Computed values

Within PBEsol, NaN₃ (R-3m) (+3% uniaxial strain along [11-20], other dimensions held) is found to have a hole effective mass mh* harmonically averaged over directions of 2.305 mₑ, an E_strain of 1.053 meV per atom and a tension-positive uniaxial stress of 0.978 GPa. Within PET-MAD-S 1.6 (machine-learned potential), CuAl (P2/m) is found to have a cell volume per atom of 13.2 Å3/atom. In the lab, CuAl (C2/m) shows a volume of 14.03 Å³/atom (diffraction). Within PBEsol, LuN (Fm-3m) is found to have a K0 of 185 GPa. CaLi₂GeO₄ (I-42m) was studied in PBE, where its calculated band-gap energy equals 3.97 eV. Within r2SCAN, anti-CdI2-type Ti2O (P-3m1) is found to have an electron-phonon resistivity at 300 K of 19.7 μΩ-cm. Within optB86b-vdW, hexagonal ZnTe (P6₃mc) is found to have an enthalpy of formation of -0.41 eV per atom. In the lab, ZnTe (zincblende, F-43m) shows a formation enthalpy of -119.2 kJ/mol (298 K). Within PBEsol, AlRu₂Mo₃ (P4/mmm) (on the lattice of Ta3Ru2Al) is found to have a mean density of states in a window of roughly ±0.2 eV centred on EF of 1.093 states/eV per atom, a polarization-averaged intraband plasma energy of 4.509 eV, an ab-plane unscreened plasma frequency of 5.306 eV, a ħω_p,c of 2.167 eV, a direction-averaged ρλ of 8.817 10⁻¹⁶ Ω m² and a basal-plane ρλ of 6.322 10⁻¹⁶ Ω m². Within PBEsol, Cd₂BaSb₂ (P-3m1) is found to have a Hill-averaged shear modulus GH of 15.88 GPa, a Hill Young's modulus EH of 42.25 GPa, an elastic stiffness c11 of 78.16 GPa, an elastic stiffness c12 of 26.46 GPa, an elastic stiffness c13 of 25.70 GPa and an elastic stiffness c33 of 63.08 GPa. Within PBEsol, L1₁-ordered CuPt is found to have a cell length a of 2.705 Å, a cell parameter along the c axis of 12.70 Å, a ρ_calc of 16.02 g/cm3, a mean nearest-neighbor separation of 2.630 Å, a minimum first-shell distance around Cu of 2.630 Å and a longest Cu–neighbour distance in the first coordination sphere of 2.705 Å. When it is measured, a = 2.7, c = 12.9 Å (L1_1 (rhombohedral, ordered)). When CuPt (hongshiite, R-3m) is measured, the density is 15.75 g/cm³. Within PET-OMAD-S (machine-learned potential), AlGa₂As₃ (I-4m2) is found to have a Debye temperature from elastic constants of 325.1 K. SnCu₃ (Pm-3m) (on the lattice of Pt3Sn) was studied in PBE, where its calculated band-gap energy equals 0.00 eV. Measurements on unstrained SnCu3 (phase not stated) find a band gap of 0 eV (a metal, no gap). Within PBEsol, Cu3Au-type Ir₃Hf (+2.4% biaxial strain in the (001) plane, other dimensions held) (remark: without LO-TO splitting) is found to have an ω_max(Γ) of 157 1/cm. Sc2AlIn5 (I4/mmm) was studied in PBEsol, where its cell volume per atom equals 21.2 Å3/atom. rutile ZnF₂ (P4₂/mnm) was studied in PBEsol, where its cell volume per atom equals 11.6 Å3/atom. Measurements on it find a volume of 11.56 Å³/atom (diffraction). Within r2SCAN, B₂NAs (P-4m2) is found to have a cell volume per atom of 9.6 Å3/atom. Within PBEsol, ScCu2Si2 (I4/mmm) (remark: without LO-TO splitting) is found to have an ω_max(Γ) of 521 1/cm. GaIn₂P₃ (I-4m2) (on the lattice of In2AlP3) was studied in HSE06@PBE, where its calculated minimum direct energy gap equals 1.567 eV. Within revPBE, zinc-blende GaP (F-43m) (+2.4% biaxial strain in the (001) plane) is found to have an average electron effective mass of 0.32 mₑ. As measured, GaP (F-43m) has an electron mass of 0.25 m_e (n-type, cyclotron mass, B along [100], pulsed-field cyclotron resonance). Within PBEsol, In₄SbAs₃ (P-43m) is found to have a K0 of 51 GPa. Within PBEsol, AlPd (P2₁3) is found to have a mean density of states in a window of roughly ±0.2 eV centred on EF of 0.252 states/eV per atom. NiRuHfSi₂ (I-4m2) was studied in r2SCAN, where its elastic stiffness c33 equals 356.9 GPa, its elastic stiffness c44 equals 97.33 GPa, its polarization-averaged intraband plasma energy equals 4.711 eV, its ab-plane unscreened plasma frequency equals 4.033 eV, its ħω_p,c equals 5.835 eV and its direction-averaged ρλ equals 12.78 10⁻¹⁶ Ω m². Within PBEsol, MoWB (P3m1) (on the lattice of WMoC) is found to have a basal-plane ρλ of 12.01 10⁻¹⁶ Ω m² and a ρ0λ along c of 7.523 10⁻¹⁶ Ω m². beta-cristobalite SiO₂ (I-42d) was studied in PBEsol, where its wavenumber of the lowest-lying optical phonon at the Brillouin zone centre (negative if imaginary) equals 132.6 1/cm. RbNa3Br4 (Pm-3m) was studied in PBE+D4, where its enthalpy of formation equals -1.74 eV per atom.